DFT results

## monoclinic Si$_{4}$GeSn$_{3}$ (Cm, No. 8), biaxial ε$_{∥}$ = -3%, (001) plane
LDA results
cell volume per atom: 24 Å3/atom

## rhombohedral nickel chlorostannate (R3, No. 146)
rev-vdW-DF2 results
remark: doubtful
average electron effective mass: 3.66 m_0

## TiO2 (P3121)
HSEsol results
calculated bandgap: 5.0 eV
experiment: TiO2 (phase not stated): band gap 3.2 eV (bulk)

## rhombohedral NiCoAl$_{2}$ (R3m, No. 160)
EAM (force field) results
remark: doubtful: it relaxed to a cell whose proportions differ from the given one's by over 8%
bulk modulus B: 78 GPa

## cubic cobalt metal (Im$\bar{3}$m, No. 229)
PBE results
magnetization M: 1.7 μ_B/atom
experiment: saturation moment per atom 1.41 μB (bcc)

## CuBiSbCl (P3m1), at 0.5 GPa
PBE+D3(BJ) results
(V − V$_{0}$)/V$_{0}$: -1.778 %

## orthorhombic Cr$_{3}$AlB$_{4}$ (Pmmm, No. 47)
PBEsol results
distance from boron to the furthest atom in its first coordination sphere: 1.732 Å

## CuV2O5 (Cmcm)
r²SCAN results
largest single-site spin moment (m$_{max}$): 0.730 μB

## orthorhombic SnGe$_{2}$SiO$_{8}$ (Cmmm, No. 65), [100] axis strained uniaxially by -1.5%
LDA results
cell volume per atom: 9 Å3/atom

## B2 CoFe (Pm$\bar{3}$m, No. 221)
PBE results
D(E) averaged from about 0.2 eV below to about 0.2 eV above E$_{F}$: 0.691 states/eV per atom
average v$_{F}$: 3.971 10⁵ m/s
spin polarisation of the electronic states near the Fermi level: -54.46 %
Voigt–Reuss–Hill shear modulus: 93.54 GPa
modulus of elasticity (Hill average): 241.1 GPa
single-crystal elastic constant C11: 265.0 GPa

## hexagonal Mn$_{3}$Ni$_{3}$AsP$_{2}$ (P$\bar{6}$, No. 174)
SevenNet-l3i5 (machine-learned potential) results
remark: not the ground state
cell volume per atom: 12 Å3/atom

## Na2Li2TeSe3 (P3m1), at 1 GPa
PBE results
cell volume per atom: 24 Å3/atom

## GaAlAsSb (P3m1)
r²SCAN results
remark: doubtful: it includes the strain energy of another functional's geometry
ΔH$_{f}$: -0.4 eV/atom

## ScCu3Ga2O6 (C2/m)
SevenNet-0+D3(BJ) (machine-learned potential) results
minimum optical phonon frequency ω$_{min}$ at the Γ point (imaginary modes negative): 50.54 cm⁻¹

## hexagonal CuSc$_{2}$PbO$_{6}$ (P$\bar{6}$m2, No. 187)
HSEsol results
largest single-site spin moment (m$_{max}$): 0.591 μB

## orthorhombic dicobalt germanide (Pnma, No. 62), [100] axis strained uniaxially by -0.75%
PBE results
magnetization M: 0.4 μ_B/atom

## L12 Pd$_{3}$Fe
LDA results
cell volume per atom: 14 Å3/atom

## trigonal GeSSe (P3m1, No. 156)
PBE+D3(BJ) results
ΔH$_{f}$: -0.2 eV/atom

## hexagonal ZrSiC$_{2}$ (P6$_{3}$mc, No. 186), biaxial ε$_{∥}$ = -2.4%, (0001) plane
PBEsol results
cell volume per atom: 13 Å3/atom

## Tl2Ga2SeTe3 (Fmm2), +2% biaxial strain in the (100) plane
LDA results
cell volume per atom: 29 Å3/atom

## tetragonal lutetium orthotantalate (P$\bar{4}$m2, No. 115), 20 GPa
HSE06@PBE results
calculated direct gap E$_{g}$,dir: 4.981 eV

## orthorhombic AuSbSSe (Amm2, No. 38), 1 GPa
PBE results
cell volume per atom: 22 Å3/atom

## orthorhombic Ga$_{3}$AlN$_{2}$As$_{2}$ (Cmm2, No. 35), biaxial ε$_{∥}$ = +2%, (001) plane
PBEsol+SOC results
remark: doubtful
D(E) averaged from about 0.2 eV below to about 0.2 eV above E$_{F}$: 0.095 states/eV per atom

## tetragonal InGaO$_{2}$ (P4mm, No. 99)
LDA results
remark: doubtful: it includes the strain energy of another functional's geometry
ΔH$_{f}$: -1.2 eV/atom

## monoclinic Zn$_{2}$GeSiN$_{4}$ (P2$_{1}$, No. 4)
LDA results
length of lattice vector a: 5.307 Å
lattice constant b: 5.065 Å
c: 6.271 Å
mass density: 5.664 g/cc
average nearest-neighbor distance ⟨d$_{NN}$⟩: 1.830 Å
β angle of the conventional unit cell: 90.26 deg

## trigonal MnBN$_{2}$ (P$\bar{3}$m1, No. 164), 8 GPa
rev-vdW-DF2 results
magnetization M: 0.1 μ_B/atom

## orthorhombic stannous bromide (Pnma, No. 62)
LDA results
calculated direct gap E$_{g}$,dir: 2.607 eV
experiment: band gap 3.4 eV (powder, 300 K, diffuse reflectance)

## 4H-germanium, 3 GPa
LDA results
remark: doubtful: the gap is so narrow that the bands may be crossed or inverted
calculated direct gap E$_{g}$,dir: 0.040 eV

## Sn$_{3}$Se$_{5}$Te, 2D sheet, fixed Mo$_{3}$Se$_{5}$Te cell
r²SCAN results
remark: doubtful
work function: 5.5 eV

## Rb4PtPdF12 (R-3m), -0.8% biaxial strain in the (0001) plane
PBE results
length of lattice vector a: 6.190 Å
c: 30.79 Å
mass density: 4.248 g/cc
average nearest-neighbor distance ⟨d$_{NN}$⟩: 2.213 Å
shortest F nearest-neighbour distance: 1.949 Å
distance from fluorine to the furthest atom in its first coordination sphere: 1.968 Å

## monoclinic TaNb$_{3}$W$_{4}$Mo$_{4}$ (Cm, No. 8), [100] axis strained uniaxially by +1.5%
SevenNet-0 (machine-learned potential) results
cell volume per atom: 17 Å3/atom

## monoclinic In$_{4}$GaAlAs$_{6}$ (Cm, No. 8), 1 GPa
r²SCAN results
length of lattice vector a: 18.31 Å
lattice constant b: 4.190 Å
c: 8.379 Å
mass density: 5.335 g/cc
average nearest-neighbor distance ⟨d$_{NN}$⟩: 2.544 Å
shortest In nearest-neighbour distance: 2.609 Å